Calculated properties

Formula & Space group & Case & lab value & Theory & Remark & Result \\
\hline
Mg₃Ti₂O₇ & Cmc2₁, #36 & (001)-plane biaxial strain: -1.2% & - & PET-MAD-S 1.6 (machine-learned potential) & - & energy relative to the unstrained cell 2.881 meV/atom; mean in-plane stress, positive in tension -3.890 GPa \\
wurtzite Si₀.₅Ge₀.₅ & - & +1.2% [11-20] uniaxial strain & Si0.5Ge0.5 (diamond-type random alloy, Fd-3m): highest zone-centre phonon 490 cm⁻¹ (film, 300 K, Raman scattering) & PET-OMAD-S (machine-learned potential) & without LO-TO splitting & highest zone-center phonon 398 cm-1 \\
RbLiMgF4 & P4/mmm & at 2 GPa & - & GW (G0W0@PBE) & - & calculated smallest direct gap 9.604 eV \\
HgZnSSe & R3m, #160 & (0001)-plane biaxial strain: +2% & - & DFT (LDA) & - & volume 24 Å³/atom \\